Simulation summary

| compound | symmetry | system | measured | functional | remark | result |
|---|---|---|---|---|---|---|
| kusachiite (Bi2CuO4) | - | ion: O, by: vacancy, directions: 1 | - | HSE06 (on a learned potential's structures, which DFT didn't relax again where its forces were small, with any size correction from that potential's own relaxations, and in HSE06's lattice) | here with no correction for the supercell's size | V_O hopping barrier E_mig for the easiest percolating pathway at the HSE06 level 0.69 eV |
| AlCu7Ge3Mn4Se16Sr | P1, no. 1 | - | - | HSE06 | - | formation energy from the elements -0.67 eV/atom |
| ordered HgTe0.25S0.75 | Pmn21, no. 31 | (110) facet | - | r2SCAN+rVV10 | - | specific surface energy 0.27 J/m2 |
| ordered Zr0.5Ti0.5Zn2 | F-43m, no. 216 | (111) facet | - | r2SCAN | - | specific surface energy 1.72 J/m2 |
| N8Re2Zn5 | I-4m2, no. 119 | - | - | r2SCAN | - | magnetization M 0.00 μB per atom |
| AlInO3 | C2/m, no. 12 | - | - | r2SCAN | - | Wulff-averaged surface energy 0.97 J/m2; percentage of total facet area from the dominant form in the equilibrium morphology 48 %; Wulff shape flatness 2.13; degree of elongation of the equilibrium particle shape 1.16; equilibrium crystal shape (ECS) sphericity Ψ 0.79; E_f of a 5 nm nanoparticle -2.436 eV/atom |
| CuGa2Mg | Cmcm, no. 63 | (131) facet | - | r2SCAN | - | E_vac − EF 4.16 eV |
| Al2Hg2Ni6Pd2Zn5 | Cmmm, no. 65 | - | - | a learned potential, on a structure that the potential relaxed and DFT didn't | - | volume after relaxation with a machine-learning interatomic potential instead of DFT 13.26 A^3/atom; E_f (MLIP energy and geometry, not DFT-relaxed) -0.406 eV/atom; ML-potential decomposition energy (negative if stable, structure relaxed by the potential and not by DFT) 28 meV/atom |
| K16CoMo7O32 | Pm | - | - | r2SCAN+U | - | ρ 3.09 g/cc; signed distance to the hull of all other phases (positive above) 26 meV/atom |
| ordered TlMg5Cd2In0.5Al0.5Se8 | Pm, no. 6 | - | - | r2SCAN | - | mean atomic volume 27.4 A^3/atom |
| Mg8Ni15O24Pt | Cmm2, no. 35 | - | - | r2SCAN+U | - | maximum local moment m_max 1.67 μB; Js 0.05 T; E(lowest non-FM order) − E(FM) -67 meV per magnetic atom |
| Cd14GeTe16 | P-42m, no. 111 | (104) facet | - | r2SCAN+rVV10 | may be polar | specific surface energy 0.41 J/m2 |
| Ge4Zr5 | P21/c, no. 14 | - | - | r2SCAN | - | bulk modulus B 132 GPa |
| BeIr6Y2 | Fm-3m, no. 225 | - | - | r2SCAN | - | ρ 15.79 g/cc; signed distance to the hull of all other phases (positive above) 144 meV/atom; E_coh 6.65 eV/atom; density of states at the Fermi energy 0.58 per eV per atom |
| LiSb(PO4)2 | C2/m | - | - | r2SCAN | - | signed distance to the hull of all other phases (positive above) 26 meV/atom |
| Lu2O7S2Ti3 | Cmc21, no. 36 | - | - | HSE06 | - | theoretical bandgap energy 1.93 eV |
| ordered CdSn0.5Ge0.5N2 | I-4, no. 82 | - | - | r2SCAN+rVV10 | - | formation energy from the elements -0.04 eV/atom |
| KO4Ti2 | Pmmn, no. 59 | (010) facet | - | PET-MAD | - | non-dissociative H2 adsorption energy for structures optimised and evaluated with a machine-learning interatomic potential -0.13 eV |
| α-GaPO4 | P3121 | - | - | a search for surface states (r2SCAN) | - | theoretical portion of the bandgap spanned by surface states 0.50 eV; theoretical intrusion of filled surface bands into the bulk gap 0.11 eV; theoretical extent of unoccupied surface states into the band gap 0.40 eV |
| AsBi | Pnma, no. 62 | - | - | r2SCAN+rVV10 | - | shear modulus 16 GPa; elastic modulus (E) 42 GPa |
| Bi2HgO4 | C2/m, no. 12 | O vacancy (V_O) | - | the study of a defect in HSE06 (with r2SCAN+rVV10's lattice and size correction) | - | depth of the deepest anion vacancy level from the nearest band edge (HSE06) 1.37 eV |
| Co5Ni4 | I4/mmm, no. 139 | - | - | r2SCAN | - | minimum anti-site pair energy 0.05 eV |
| B2KO6Ta | Pa-3, no. 205 | - | - | HSE06 | - | theoretical bandgap energy 5.36 eV |
| FeZrTe | F-43m | - | - | HSE06 | - | theoretical bandgap energy 1.79 eV |
| Hg3S2Se4Zn3 | I-42d, no. 122 | (106) facet | - | r2SCAN+rVV10 | - | specific surface energy 0.44 J/m2 |
| MoB2O4 | I-42d | - | - | r2SCAN+U | - | magnetization M 0.19 μB per atom |
| LiOs4Ta3 | I4/mmm, no. 139 | (100) facet | - | r2SCAN | - | specific surface energy 3.11 J/m2 |
| scheelite-type O4ScV | - | - | - | r2SCAN | - | shear modulus 52 GPa; elastic modulus (E) 142 GPa |
| Ba6Bi3KSrTe3 | R3, no. 146 | (3-1-21) facet | - | r2SCAN+rVV10 | - | specific surface energy 0.56 J/m2 |
| stannite-type CuGaS4Zn2 | - | - | volume = 19.03 Å³/atom (299 K, diffraction) | r2SCAN | - | mean atomic volume 19.1 A^3/atom |
| BaCaO4Si | P3, no. 143 | (0001) facet | - | r2SCAN | - | specific surface energy 0.96 J/m2 |
| AsNiSc | Pnma, no. 62 | - | - | r2SCAN | - | ρ 6.54 g/cc; signed distance to the hull of all other phases (positive above) -30 meV/atom; E_coh 4.93 eV/atom; density of states at the Fermi energy 0.05 per eV per atom |